Computed values

| formula | symmetry | case | functional | calculated band gap [eV] | experiment |
|---|---|---|---|---|---|
| monoclinic AgAl$_{7}$ | No. 12 | - | HISS+SOC | 0.00 | - |
| trigonal O$_{6}$Pt$_{2}$Ti | No. 162 | on the lattice of HfPt2O6 | HSE06 | 2.12 | - |
| tetragonal AuNa$_{5}$O$_{2}$Te | No. 123 | - | HSE06 | 2.37 | - |
| cubic Cu$_{4}$InSc | No. 216 | +2.4% uniaxial strain along [001] | HSE03 | 0.00 | - |
| chalcopyrite MgP$_{2}$Si | No. 122 | at 1.5 GPa | PBEsol+D3(BJ) | 0.91 | MgP2Si (chalcopyrite, I-42d) at ambient pressure: band gap 2.34 eV (UV-vis-NIR transmittance) |
| monoclinic AgO$_{3}$Ta | No. 12 | -1.6% biaxial strain in the (010) plane | HISS | 4.06 | - |
| CuAl5 | C2/m | - | PBEsol | 0.00 | - |
| monoclinic Br$_{3}$Cl$_{2}$In$_{2}$Tl$_{3}$ | No. 8 | +1.2% biaxial strain in the (001) plane | r2SCAN+SOC | 2.00 | - |
| monoclinic Cu$_{10}$InSn | No. 12 | -1.6% biaxial strain in the (010) plane | HSE06 | 0.00 | - |
| cubic FeGePdRh | No. 216 | - | HSE06 | 0.00 | - |
| Pb2P2Te5 | P-3m1 | - | r2SCAN+rVV10 | 0.41 | - |
| tetragonal InLaMgZn$_{2}$ | No. 119 | - | rSCAN | 0.00 | - |
| tetragonal AlRh | No. 123 | on the lattice of AgAl | HSE06 | 0.00 | - |
| MgTl2SeSTe2 | P1 | - | RS-DDH | 0.96 | - |
| trigonal Se$_{3}$Sn$_{2}$ | No. 164 | - | optB88-vdW | 0.00 | - |
| two-layer pseudowollastonite (CaO$_{3}$Si) | - | -1.2% uniaxial strain along [001] | r2SCAN+D3(BJ)-ATM | 5.47 | - |